Computed values

B25C6N25 in P-6m2; HSE06; volume: 11 Å³/atom
Pd16B3 in C2/c, monoclinic; r²SCAN; volume: 14 Å³/atom
(10-3) Ta3LaN6 surface in P21/m, monoclinic; r²SCAN; ionization potential: 5.0 eV
(11-22) Ta12C7 surface in P31m, trigonal; r²SCAN; surface energy: 2.8 J/m2
Nb5KO8 in C2/m, monoclinic; r²SCAN; density: 5.75 g/cm³; energy above competing phases: 77 meV/atom; cohesive energy: 6.47 eV/atom
RaB6 in Pm-3m, cubic; HSE06; calculated band gap: 0.7 eV
cubic zirconium(IV) oxide; r²SCAN; volume: 11 Å³/atom [lab value: volume 11.34 Å³/atom (diffraction)]
Cd2AgTlSe4 in I-4, tetragonal; HSE06; calculated least direct gap: 0.57 eV; calculated band gap with spin-orbit coupling: 0.46 eV
ordered Ba1.5Sr1.5BeO4 in C2, monoclinic; an optimally tuned hybrid with spin-orbit coupling; calculated band gap: 5.4 eV
AuAgRaGeS4 in P21, monoclinic; HSE06 with spin-orbit coupling where it matters, averaged at 300 K, over all directions; mean hole mass in HSE06: 0.59 mₑ
Al7Co8Mg in Pm-3m, cubic; r²SCAN; formation energy: -0.4 eV/atom
Pt4Zr3 in R-3, rhombohedral, He_i defect; r²SCAN (remark: in a cell of 14 atoms); binding energy of one added He atom: -2.45 eV; volume that one added He atom takes up: 7.2 Å³